When the (11-20) surface of Tl3AsSe3 (R3m) (14.7 Å film) is calculated with HSE06@PBE, the calculated electronic band gap is 1.55 eV. In experiments on bulk Tl3AsSe3 (R3m), the band gap is 1.3 eV.

We ran optPBE-vdW on La6MnRu11Sb12 (Cmm2) and found that its density of electronic states g(E) within roughly 0.4 eV on either side of the Fermi level is 0.680 states/eV per atom, its spin polarization near the Fermi level is -9.61 % and its largest single-site spin moment (m_max) is 2.994 Bohr magnetons.

We ran DFT (r2SCAN) on a (110)-oriented surface of calcium pyrovanadate (C2/m) (11.2 Å thick layer) and found that its ionisation energy is 7.04 eV.

When V4Co4SiGe3 (P-43m) is calculated with WC, the me* is 0.38 m_0.

We ran rVV10 on Ga6Se5S (Cm) and found that its cell volume per atom is 25.1 A^3/atom.

When Co10NiCu (P3m1) is calculated with SevenNet-0 (machine-learned potential), the elastic tensor component C44 is 42.68 GPa and the Poisson's ratio (Hill) is 0.326.

When Gd substituting for Nb in InNbO4 (P2/c) (1 in 4) is calculated with DFT-PBEsol, the calculated maximum gap around the Fermi energy is 3.008 eV and the calculated energy gap between occupied and unoccupied states is 0.000 eV.

We ran rev-vdW-DF2 on a (110)-oriented surface of Hf3Cu (P4/mmm) (6.6 Å thick layer) (remark: doubtful: it includes the strain energy of another functional's geometry) and found that its surface energy is 2.02 J/m2.

We ran DFT (r2SCAN) on a (001)-oriented surface of V3Zn2N (P4132) (8.1 Å thick layer) and found that its surface energy is 2.88 J/m2.

When TiV (P4/nmm) is calculated with DFT-PBEsol, the ΔHf is 0.04 eV per atom.

We ran DFT (r2SCAN) on a neutral vacant As site (Va_As) in CaCuAs (P-6m2) (pure-element reservoirs, 24-atom supercell) and found that its ΔEf is 3.78 eV.

When a (001)-oriented surface of ZrPtGa2 (Pnma) (14.8 Å thick layer) is calculated with vdW-DF3-opt2, the work function Φ is 4.16 eV.

We ran DFT-PBEsol on a neutral S antisite on the Sn site (S_Sn) in VSn3S8 (R-3m) (24-atom supercell) and found that its density of electronic states g(E) within roughly 0.4 eV on either side of the Fermi level is 0.285 states/eV per atom, its spin polarization near the Fermi level is 45.48 %, its total magnetic moment per cell is 1.974 Bohr magnetons and its largest single-site spin moment (m_max) is 1.209 Bohr magnetons.

We ran r2SCAN+SOC on a (010)-oriented surface of Y6PdCu5 (Cmmm) (21.8 Å thick layer) and found that its calculated electronic band gap is 0.00 eV.

We ran DFT-PBEsol on a neutral H interstitial (H_i) in La4RhO7 (C2/m) (pure-element reservoirs, 36-atom supercell) and found that its ΔEf is -0.66 eV.

We ran DFT (r2SCAN) on a (10-11)-oriented surface of PtAg (R-3m) (9.6 Å thick layer) and found that its work function Φ is 4.71 eV.

We ran hybrid DFT (HSE06) on Pt5Ag (Cmmm) and found that its calculated electronic band gap is 0.00 eV.

We ran hybrid DFT (HSE06) on Sc6Cu5Zn (Cmmm) and found that its density of electronic states g(E) within roughly 0.4 eV on either side of the Fermi level is 0.537 states/eV per atom.

When a (110)-oriented surface of NbW3 (Fm-3m) (9.0 Å thick layer) is calculated with WC (remark: doubtful: it includes the strain energy of another functional's geometry), the surface energy is 3.43 J/m2.

We ran DFT-PBEsol on a neutral O interstitial (O_i) in Co2Ni3Al2 (C2/m) (28-atom supercell) and found that its density of electronic states g(E) within roughly 0.4 eV on either side of the Fermi level is 0.864 states/eV per atom, its spin polarization near the Fermi level is -35.59 %, its total magnetic moment per cell is 11.49 Bohr magnetons and its largest single-site spin moment (m_max) is 1.429 Bohr magnetons.

When a (110)-oriented surface of K3BP2 (C2/c) (12.3 Å thick layer) is calculated with DFT-PBEsol, the ionisation energy is 2.87 eV.

When Zr2GaC (R-3m) is calculated with DFT (r2SCAN), the lattice parameter a is 3.333 Å and the c lattice constant is 21.03 Å.

When bowieite (rhodium(III) sulfide) is calculated with DFT (r2SCAN), the ΔHf is -0.65 eV per atom. When Rh2S3 (Pbcn) is measured, the formation enthalpy is -260 kJ/mol (298 K, thermochemical tables).

When the (0001) surface of Ir2In3 (P-3m1) (11.0 Å film) is calculated with v2-sregTM, the density of electronic states g(E) within roughly 0.2 eV on either side of the Fermi level is 0.555 states/eV per atom.